Simulation summary

Formula & Symmetry & Case & Method & Mean atomic volume [Å³/atom] & measured \\
\hline
AlIn3Sb4 & P-43m, #215 & - & r2SCAN+rVV10 & 32.6 & - \\
orthorhombic diantimony trisulfide & - & - & rev-vdW-DF2 & 24.5 & volume 24.30 Å³/atom (diffraction) \\
MnFe2Ga3 & P4/mmm & - & r²SCAN & 13.2 & - \\
Zn9Ni2Y3 & Immm, #71 & - & r²SCAN & 16.8 & - \\
CaLa12Ni6 & Im-3 & - & r²SCAN & 29.6 & - \\
ZrLiKSe3 & Cmcm, #63 & - & HSE & 25.0 & - \\
Nb2Cu3O8 & P-1, #2 & - & HSE & 11.6 & - \\
SnSc2Sb & Cmcm, #63 & - & optB86b-vdW & 24.2 & - \\
Hf3GeO8 & I-42m & - & r2SCANh & 10.7 & - \\
TlY2LiO & P4/mmm, #123 & - & r²SCAN & 19.4 & - \\
La2RuN3 & Immm & - & r²SCAN & 15.5 & - \\
Zr4WC4 & I4/m & - & r²SCAN & 13.7 & - \\
P2-sodium cobalt oxide & P6_3/mmc, #194 & - & r²SCAN & 9.3 & - \\
AgIn3Sb2Te2 & P-4m2 & - & r2SCAN+rVV10 & 34.1 & - \\
Nb3B2 & P4/mbm, #127 & - & r²SCAN & 12.7 & - \\
ScTe (scandium monotelluride) & P6_3/mmc, #194 & - & r²SCAN & 25.4 & volume 24.71 Å³/atom (293 K, diffraction) \\
wurtzite beryllium selenide & P6_3mc, #186 & - & r²SCAN & 17.2 & - \\
Ni3Fe7 & C2/m, #12 & no spin & r²SCAN & 10.1 & - \\
Mn5WP6O24 & P1, #1 & - & r2SCAN+U & 12.7 & - \\
Pd4Zr3Sb4 & I-42m, #121 & - & r2SCANh & 22.7 & - \\
Ti2AlB6 & P6/mmm & - & r²SCAN & 8.5 & - \\
VMg2Cl6 & C2/m, #12 & - & r2SCAN+U+rVV10 & 22.0 & - \\
GaY3Te2 & Immm, #71 & - & r²SCAN & 28.4 & - \\
RuMoNb2 & Fm-3m, #225 & - & r²SCAN & 16.2 & - \\